DFT results

formula & space group & case & theory & result & expt. \\
\hline
intermetallic LiNbFeAl & F-43m & double counting: fixed, bands: r2scan, kelvin: 600 & r²SCAN+DMFT at 600 K with a fixed double counting, paramagnetic & DMFT-calculated electronic gap of the paramagnet 0.0 eV; maximum persistent local magnetic moment along one axis in the paramagnetic state (DMFT) 0.56 Bohr magnetons; max. local √⟨m_z²⟩ (DMFT) 1.76 Bohr magnetons & - \\
MnNiSi2 & P21 & double counting: fixed, bands: r2scan, kelvin: 600 & r²SCAN+DMFT at 600 K with a fixed double counting, paramagnetic & DMFT-calculated electronic gap of the paramagnet 0.0 eV; maximum persistent local magnetic moment along one axis in the paramagnetic state (DMFT) 0.62 Bohr magnetons; max. local √⟨m_z²⟩ (DMFT) 1.89 Bohr magnetons & - \\
manganese phosphide Mn3P & I4/mmm & double counting: fixed, bands: r2scan, kelvin: 600 & r²SCAN+DMFT at 600 K with a fixed double counting, paramagnetic & DMFT-calculated electronic gap of the paramagnet 0.0 eV; long-lived local magnetic moment (DMFT) 1.51 Bohr magnetons; max. local √⟨m_z²⟩ (DMFT) 2.40 Bohr magnetons & Mn3P (I-4): band gap 0 eV (a metal, no gap) \\
lanthanum niobium oxide La2Nb2O7 & Fd-3m & double counting: following, bands: pbesol, kelvin: 600 & PBEsol+DMFT at 600 K, paramagnetic & DMFT-calculated electronic gap of the paramagnet 0.0 eV; maximum persistent local magnetic moment along one axis in the paramagnetic state (DMFT) 0.80 Bohr magnetons; max. local √⟨m_z²⟩ (DMFT) 1.48 Bohr magnetons & - \\
intermetallic W3MnRh4 & Pmm2 & double counting: fixed, bands: r2scan, kelvin: 600 & r²SCAN+DMFT at 600 K with a fixed double counting, paramagnetic & DMFT-calculated electronic gap of the paramagnet 0.0 eV; long-lived local magnetic moment (DMFT) 2.64 Bohr magnetons; equal-time local moment from DMFT 3.14 Bohr magnetons & - \\
scandium vanadium nitride Sc2VN3 & Immm & double counting: fixed, bands: pbesol, kelvin: 600 & PBEsol+DMFT at 600 K with a fixed double counting, paramagnetic & DMFT-calculated electronic gap of the paramagnet 0.0 eV; DMFT mass enhancement 1.97; electronic specific heat coefficient γ per formula unit from dynamical mean-field theory 14.4 mJ/(mol K²); maximum persistent local magnetic moment along one axis in the paramagnetic state (DMFT) 0.89 Bohr magnetons; max. local √⟨m_z²⟩ (DMFT) 1.89 Bohr magnetons & - \\
NiPtSi2 & P21/m & - & PBEsol+DMFT at 600 K with a fixed double counting, paramagnetic & DMFT-calculated electronic gap of the paramagnet 0.0 eV; DMFT mass enhancement 1.10; electronic specific heat coefficient γ per formula unit from dynamical mean-field theory 3.8 mJ/(mol K²); max. local √⟨m_z²⟩ (DMFT) 0.98 Bohr magnetons; maximum persistent local magnetic moment along one axis in the paramagnetic state (DMFT) 0.00 Bohr magnetons & - \\
intermetallic Mn2CuAl3 & C2/m & double counting: fixed, bands: pbesol, kelvin: 600 & PBEsol+DMFT at 600 K with a fixed double counting, paramagnetic & DMFT-calculated electronic gap of the paramagnet 0.0 eV; maximum persistent local magnetic moment along one axis in the paramagnetic state (DMFT) 2.33 Bohr magnetons; max. local √⟨m_z²⟩ (DMFT) 2.81 Bohr magnetons & - \\
TiNb3Te2Se4 & C2221 & double counting: fixed, kelvin: 600 & PBEsol+DMFT at 600 K with a fixed double counting, paramagnetic & DMFT-calculated electronic gap of the paramagnet 0.0 eV; DMFT mass enhancement 2.80; electronic specific heat coefficient γ per formula unit from dynamical mean-field theory 108.6 mJ/(mol K²); maximum persistent local magnetic moment along one axis in the paramagnetic state (DMFT) 1.10 Bohr magnetons; max. local √⟨m_z²⟩ (DMFT) 1.73 Bohr magnetons & - \\
KNa2Sc2TiSe6 & P31m & - & PBEsol+DMFT at 600 K with a fixed double counting, paramagnetic & DMFT-calculated electronic gap of the paramagnet 0.0 eV; DMFT mass enhancement 1.97; electronic specific heat coefficient γ per formula unit from dynamical mean-field theory 34.4 mJ/(mol K²); max. local √⟨m_z²⟩ (DMFT) 1.60 Bohr magnetons; maximum persistent local magnetic moment along one axis in the paramagnetic state (DMFT) 0.73 Bohr magnetons & - \\
vanadium nickel phosphide VNiP8 & P-31c & double counting: fixed, bands: r2scan, kelvin: 600 & r²SCAN+DMFT at 600 K with a fixed double counting, paramagnetic & DMFT-calculated electronic gap of the paramagnet 0.0 eV; DMFT mass enhancement 1.50; electronic specific heat coefficient γ per formula unit from dynamical mean-field theory 18.0 mJ/(mol K²); maximum persistent local magnetic moment along one axis in the paramagnetic state (DMFT) 0.61 Bohr magnetons; max. local √⟨m_z²⟩ (DMFT) 1.89 Bohr magnetons & - \\
lithium nickel copper nitride Li6Ni2CuN3 & P-3m1 & double counting: fixed, bands: r2scan, kelvin: 600 & r²SCAN+DMFT at 600 K with a fixed double counting, paramagnetic & DMFT-calculated electronic gap of the paramagnet 0.0 eV; maximum persistent local magnetic moment along one axis in the paramagnetic state (DMFT) 0.43 Bohr magnetons; max. local √⟨m_z²⟩ (DMFT) 1.07 Bohr magnetons & - \\
rhodium tin vanadium oxide Rh4SnV3O16 & Pmm2 & double counting: following, bands: pbesol, kelvin: 600 & PBEsol+DMFT at 600 K, paramagnetic & DMFT-calculated electronic gap of the paramagnet 0.6 eV; maximum persistent local magnetic moment along one axis in the paramagnetic state (DMFT) 0.75 Bohr magnetons; max. local √⟨m_z²⟩ (DMFT) 1.41 Bohr magnetons & - \\
intermetallic Co4PdZn5 & P21 & double counting: fixed, bands: r2scan, kelvin: 600 & r²SCAN+DMFT at 600 K with a fixed double counting, paramagnetic & DMFT-calculated electronic gap of the paramagnet 0.0 eV; maximum persistent local magnetic moment along one axis in the paramagnetic state (DMFT) 0.51 Bohr magnetons; max. local √⟨m_z²⟩ (DMFT) 1.42 Bohr magnetons & - \\
manganese nitride Mn6N & C2/m & - & PBEsol+DMFT at 600 K with a fixed double counting, paramagnetic & DMFT-calculated electronic gap of the paramagnet 0.0 eV; max. local √⟨m_z²⟩ (DMFT) 3.65 Bohr magnetons; long-lived local magnetic moment (DMFT) 3.46 Bohr magnetons & - \\
Cr6Ga2GeCN2 & Cmcm & double counting: fixed, bands: pbesol, kelvin: 600 & PBEsol+DMFT at 600 K with a fixed double counting, paramagnetic & DMFT-calculated electronic gap of the paramagnet 0.0 eV; DMFT mass enhancement 3.33; electronic specific heat coefficient γ per formula unit from dynamical mean-field theory 118.5 mJ/(mol K²); long-lived local magnetic moment (DMFT) 1.88 Bohr magnetons; equal-time local moment from DMFT 2.66 Bohr magnetons & - \\
lanthanum yttrium iron silicide LaYFe2Si2 & P4/nmm & double counting: fixed, bands: r2scan, kelvin: 600 & r²SCAN+DMFT at 600 K with a fixed double counting, paramagnetic & DMFT-calculated electronic gap of the paramagnet 0.0 eV; DMFT mass enhancement 1.40; electronic specific heat coefficient γ per formula unit from dynamical mean-field theory 23.1 mJ/(mol K²); maximum persistent local magnetic moment along one axis in the paramagnetic state (DMFT) 0.50 Bohr magnetons; max. local √⟨m_z²⟩ (DMFT) 1.79 Bohr magnetons & - \\
calcium cobalt nitride CaCoN & P42/mmc & double counting: following, bands: pbesol, kelvin: 600 & PBEsol+DMFT at 600 K, paramagnetic & DMFT-calculated electronic gap of the paramagnet 0.0 eV; maximum persistent local magnetic moment along one axis in the paramagnetic state (DMFT) 1.58 Bohr magnetons; max. local √⟨m_z²⟩ (DMFT) 1.89 Bohr magnetons & - \\
intermetallic CoNiCu3 & R3m & double counting: fixed, bands: pbesol, kelvin: 600 & PBEsol+DMFT at 600 K with a fixed double counting, paramagnetic & DMFT-calculated electronic gap of the paramagnet 0.0 eV; DMFT mass enhancement 2.30; electronic specific heat coefficient γ per formula unit from dynamical mean-field theory 48.3 mJ/(mol K²); maximum persistent local magnetic moment along one axis in the paramagnetic state (DMFT) 1.00 Bohr magnetons; max. local √⟨m_z²⟩ (DMFT) 1.65 Bohr magnetons & - \\
intermetallic Zr2Fe2Sn & P4/mbm & double counting: fixed, bands: r2scan, kelvin: 600 & r²SCAN+DMFT at 600 K with a fixed double counting, paramagnetic & DMFT-calculated electronic gap of the paramagnet 0.0 eV; maximum persistent local magnetic moment along one axis in the paramagnetic state (DMFT) 0.72 Bohr magnetons; max. local √⟨m_z²⟩ (DMFT) 1.82 Bohr magnetons & - \\
intermetallic V3PdAu2 & C2/m & double counting: fixed, bands: pbesol, kelvin: 600 & PBEsol+DMFT at 600 K with a fixed double counting, paramagnetic & DMFT-calculated electronic gap of the paramagnet 0.0 eV; DMFT mass enhancement 1.73; electronic specific heat coefficient γ per formula unit from dynamical mean-field theory 39.8 mJ/(mol K²); maximum persistent local magnetic moment along one axis in the paramagnetic state (DMFT) 0.78 Bohr magnetons; max. local √⟨m_z²⟩ (DMFT) 2.10 Bohr magnetons & - \\
Ti2VAl & Cmcm & double counting: fixed, bands: pbesol, kelvin: 600 & PBEsol+DMFT at 600 K with a fixed double counting, paramagnetic & DMFT-calculated electronic gap of the paramagnet 0.0 eV; DMFT mass enhancement 1.62; electronic specific heat coefficient γ per formula unit from dynamical mean-field theory 17.7 mJ/(mol K²); maximum persistent local magnetic moment along one axis in the paramagnetic state (DMFT) 1.03 Bohr magnetons; max. local √⟨m_z²⟩ (DMFT) 2.12 Bohr magnetons & - \\
MgTi4Fe2 & I4/mmm & double counting: fixed, bands: r2scan, kelvin: 600 & r²SCAN+DMFT at 600 K with a fixed double counting, paramagnetic & DMFT-calculated electronic gap of the paramagnet 0.0 eV; DMFT mass enhancement 1.29; electronic specific heat coefficient γ per formula unit from dynamical mean-field theory 31.7 mJ/(mol K²); maximum persistent local magnetic moment along one axis in the paramagnetic state (DMFT) 0.28 Bohr magnetons; max. local √⟨m_z²⟩ (DMFT) 1.72 Bohr magnetons & - \\
intermetallic ScCoPdIn & P4/nmm & double counting: fixed, bands: pbesol, kelvin: 300 & PBEsol+DMFT at 300 K with a fixed double counting, paramagnetic & DMFT-calculated electronic gap of the paramagnet 0.0 eV; DMFT mass enhancement 2.24; electronic specific heat coefficient γ per formula unit from dynamical mean-field theory 24.1 mJ/(mol K²); maximum persistent local magnetic moment along one axis in the paramagnetic state (DMFT) 0.48 Bohr magnetons; max. local √⟨m_z²⟩ (DMFT) 1.50 Bohr magnetons & - \\
Ti7WN8 & Fm-3m & - & PBEsol+DMFT at 600 K with a fixed double counting, paramagnetic & DMFT-calculated electronic gap of the paramagnet 0.0 eV; DMFT mass enhancement 1.17; electronic specific heat coefficient γ per formula unit from dynamical mean-field theory 20.8 mJ/(mol K²); max. local √⟨m_z²⟩ (DMFT) 1.46 Bohr magnetons; maximum persistent local magnetic moment along one axis in the paramagnetic state (DMFT) 0.10 Bohr magnetons & - \\
intermetallic Ti3W & P21/m & - & PBEsol+DMFT at 600 K with a fixed double counting, paramagnetic & DMFT-calculated electronic gap of the paramagnet 0.0 eV; DMFT mass enhancement 1.17; electronic specific heat coefficient γ per formula unit from dynamical mean-field theory 17.5 mJ/(mol K²); max. local √⟨m_z²⟩ (DMFT) 1.66 Bohr magnetons; maximum persistent local magnetic moment along one axis in the paramagnetic state (DMFT) 0.20 Bohr magnetons & - \\
CrZr4O8 & P21212 & double counting: following, bands: pbesol, kelvin: 600 & PBEsol+DMFT at 600 K, paramagnetic & DMFT-calculated electronic gap of the paramagnet 0.0 eV; maximum persistent local magnetic moment along one axis in the paramagnetic state (DMFT) 3.74 Bohr magnetons; max. local √⟨m_z²⟩ (DMFT) 3.94 Bohr magnetons & - \\
vanadium ruthenium zinc germanide V8Ru16ZnGe7 & Fm-3m & double counting: fixed, bands: r2scan, kelvin: 600 & r²SCAN+DMFT at 600 K with a fixed double counting, paramagnetic & DMFT-calculated electronic gap of the paramagnet 0.0 eV; maximum persistent local magnetic moment along one axis in the paramagnetic state (DMFT) 0.56 Bohr magnetons; max. local √⟨m_z²⟩ (DMFT) 1.84 Bohr magnetons & - \\
intermetallic Fe4Al9 & I4/mmm & double counting: fixed, bands: r2scan, kelvin: 600 & r²SCAN+DMFT at 600 K with a fixed double counting, paramagnetic & DMFT-calculated electronic gap of the paramagnet 0.0 eV; DMFT mass enhancement 1.45; electronic specific heat coefficient γ per formula unit from dynamical mean-field theory 22.0 mJ/(mol K²); maximum persistent local magnetic moment along one axis in the paramagnetic state (DMFT) 0.29 Bohr magnetons; max. local √⟨m_z²⟩ (DMFT) 1.59 Bohr magnetons & - \\
MnNb4Te4 & P4/m & double counting: fixed, bands: r2scan, kelvin: 600 & r²SCAN+DMFT at 600 K with a fixed double counting, paramagnetic & DMFT-calculated electronic gap of the paramagnet 0.0 eV; DMFT mass enhancement 1.38; electronic specific heat coefficient γ per formula unit from dynamical mean-field theory 22.0 mJ/(mol K²); maximum persistent local magnetic moment along one axis in the paramagnetic state (DMFT) 0.68 Bohr magnetons; max. local √⟨m_z²⟩ (DMFT) 2.05 Bohr magnetons & - \\
intermetallic Li2Rh & Fm-3m & - & PBEsol+DMFT at 600 K with a fixed double counting, paramagnetic & DMFT-calculated electronic gap of the paramagnet 0.0 eV; DMFT mass enhancement 1.27; electronic specific heat coefficient γ per formula unit from dynamical mean-field theory 5.5 mJ/(mol K²); max. local √⟨m_z²⟩ (DMFT) 0.90 Bohr magnetons; maximum persistent local magnetic moment along one axis in the paramagnetic state (DMFT) 0.19 Bohr magnetons & - \\
intermetallic Y5Ni2 & C2/c & - & PBEsol+DMFT at 600 K with a fixed double counting, paramagnetic & DMFT-calculated electronic gap of the paramagnet 0.0 eV; DMFT mass enhancement 1.00; electronic specific heat coefficient γ per formula unit from dynamical mean-field theory 21.2 mJ/(mol K²); max. local √⟨m_z²⟩ (DMFT) 1.01 Bohr magnetons; maximum persistent local magnetic moment along one axis in the paramagnetic state (DMFT) 0.00 Bohr magnetons & - \\